DFT results

We ran r²SCAN on YMg4Pd15 (P4/mmm) and found that its volume is 15.6 Å³ per atom.

When Rb2Cu2Cl5 (Ima2) is calculated with HSE, the volume is 28.0 Å³ per atom.

We ran r2SCAN+rVV10 on ScInTe2 (R-3m) and found that its density is 5.72 g/cm³, its energy above competing phases is 21 meV/atom, its cohesive energy is 3.96 eV/atom and its states at Fermi level is 0.13 per eV per atom.

We ran r2SCAN+U on FeZrTaO6 (P4_2nm) and found that its largest atomic moment is 4.05 μB, its magnetisation is 0.00 T and its lead of parallel spins over the best other order is -6 meV per magnetic atom.

When ZrMn4P2 (P4_2/mnm) is calculated with r²SCAN, the formation energy is -0.69 eV per atom.

When Nb2AlB6 (P6/mmm) is calculated with r²SCAN, the bulk modulus is 247 GPa.

When orthorhombic GeS (Pnma) is calculated with r2SCAN+rVV10, the density is 4.12 g/cm³, the energy above competing phases is 20 meV/atom and the cohesive energy is 3.85 eV/atom. As measured, GeS (Pnma) has a density of 4.24 g/cm³ (orthorhombic) and a cohesive energy of 715 kJ/mol (heats of formation).

When the Pb2SiSe4(10-2) surface (P2_1/c) is calculated with r2SCAN+rVV10, the ionization energy is 5.44 eV.

We ran r²SCAN on Zr2TiN2 (R-3m) (remark: the magnetic order is undecided) and found that its magnetic moment is 0.03 μB per atom.

We ran the RPA on formation and cohesion (on r2SCAN's orbitals) on karrooite (MgTi2O5) (Cmcm) (remark: from hcp Ti) and found that its formation energy by the RPA is -3.19 eV per atom. Experiment gives it a formation enthalpy of -2509 kJ/mol, or -3.251 eV/atom (298 K, NIST-JANAF thermochemical tables).

We ran r²SCAN on Sr6YAl(BO3)6 (R-3) and found that its density is 4.25 g/cm³, its energy above competing phases is -20 meV/atom and its cohesive energy is 6.49 eV/atom.

When t-HfO2 is calculated with r²SCAN, the formation energy is -3.75 eV per atom. As measured, HfO2 (phase not stated) has a formation enthalpy of -271.1 kcal/mol (298 K).